First-principles data

D019 Ni3Sn, biaxially strained by -1.6% in the (10-10) plane by vdW-DF-cx -> density of electronic states g(E) within roughly 0.2 eV on either side of the Fermi level 0.577 states/eV per atom
VRh in Cmmm by PBEsol -> density of electronic states g(E) within roughly 0.2 eV on either side of the Fermi level 0.813 states/eV per atom, ⟨v_F⟩ 2.740 10⁵ m/s
body-centered tetragonal In, +3% (100) biaxial strain, out-of-plane dimension fixed by PBEsol -> density of electronic states g(E) within roughly 0.2 eV on either side of the Fermi level 0.440 states/eV per atom, ⟨v_F⟩ 15.13 10⁵ m/s, free-carrier plasma energy averaged over all directions 10.10 eV, ρ × λ (directional average) 7.524 10⁻¹⁶ Ω m², mean in-plane stress (negative in compression) 2.551 GPa; vs measured: unstrained In (I4/mmm): plasma energy = 10.9 eV (unrestricted Drude plus two-Lorentz fit)
W2IrRh in I4/mmm by HSE06 -> density of electronic states g(E) within roughly 0.2 eV on either side of the Fermi level 0.334 states/eV per atom, ⟨v_F⟩ 9.276 10⁵ m/s
YLaAl2Si2 in P-3m1, lattice parameters set to CaLaAl2Si2 values by LDA (VWN) -> density of electronic states g(E) within roughly 0.2 eV on either side of the Fermi level 0.310 states/eV per atom
NbNi3 in Pmmn, -2% uniaxial strain along [010] by r2SCAN -> density of electronic states g(E) within roughly 0.2 eV on either side of the Fermi level 0.607 states/eV per atom, strain energy per atom 4.850 meV atom⁻¹, uniaxial tensile stress (negative in compression) -6.650 GPa
L12 TiPd3 in Pm-3m by LAK (remark: doubtful: the average over energy may be far from the value at the Fermi level itself, and can even change the other way) -> density of electronic states g(E) within roughly 0.2 eV on either side of the Fermi level 0.618 states/eV per atom, ⟨v_F⟩ 2.114 10⁵ m/s
NbW in Cmmm by LDA -> density of electronic states g(E) within roughly 0.2 eV on either side of the Fermi level 0.563 states/eV per atom, ⟨v_F⟩ 8.223 10⁵ m/s
Y2PtPd in Fm-3m by HSEsol -> density of electronic states g(E) within roughly 0.2 eV on either side of the Fermi level 0.502 states/eV per atom, ⟨v_F⟩ 7.679 10⁵ m/s
TiAg2In in F-43m by r2SCAN -> density of electronic states g(E) within roughly 0.2 eV on either side of the Fermi level 0.613 states/eV per atom, ⟨v_F⟩ 3.239 10⁵ m/s, free-carrier plasma energy averaged over all directions 3.649 eV, ρ × λ (directional average) 14.05 10⁻¹⁶ Ω m²
MgMo2Rh3 in P4/mmm by r2SCAN+SOC -> density of electronic states g(E) within roughly 0.2 eV on either side of the Fermi level 0.628 states/eV per atom
In3BP4 in R3m by vdW-DF-cx -> density of electronic states g(E) within roughly 0.2 eV on either side of the Fermi level 0.037 states/eV per atom
CoPdNi2 in P4/mmm by HSE06 (remark: doubtful: it relaxed to a cell whose proportions differ from the given one's by over 8%) -> density of electronic states g(E) within roughly 0.2 eV on either side of the Fermi level 0.217 states/eV per atom, spin polarisation near the Fermi level -17.36 %, shear modulus (VRH average) 56.71 GPa, E_Hill 150.8 GPa, elastic modulus C11 209.4 GPa, elastic modulus C12 176.6 GPa
NiInGe in F-43m by PBEsol -> density of electronic states g(E) within roughly 0.2 eV on either side of the Fermi level 0.343 states/eV per atom, ⟨v_F⟩ 9.007 10⁵ m/s, shear modulus (VRH average) 33.75 GPa, E_Hill 91.32 GPa, elastic modulus C11 160.1 GPa, elastic modulus C12 75.35 GPa
Ca2PdSn in P4/mmm by HISS (remark: doubtful) -> density of electronic states g(E) within roughly 0.2 eV on either side of the Fermi level 0.317 states/eV per atom, ⟨v_F⟩ 7.478 10⁵ m/s
BaCa2Al in P4/mmm, lattice parameters set to BaCa2Mg values by PBEsol (remark: doubtful) -> density of electronic states g(E) within roughly 0.2 eV on either side of the Fermi level 1.212 states/eV per atom